DFT results

Formula, Symmetry, Method, Bulk modulus [GPa], experiment
scandium vanadium silicide (Sc2V3Si4), "Pnma, no. 62", r²SCAN, 151, -
vanadium disilicide, "Cmcm, no. 63", PBEsol, 159, "VSi2 (P6222): bulk modulus 167.2 GPa (single crystal, Hill average of measured single-crystal elastic constants)"
USbO5, "C2/c, no. 15", r2SCAN+U, 189, -
NaBeN, Cmce, r²SCAN, 81, -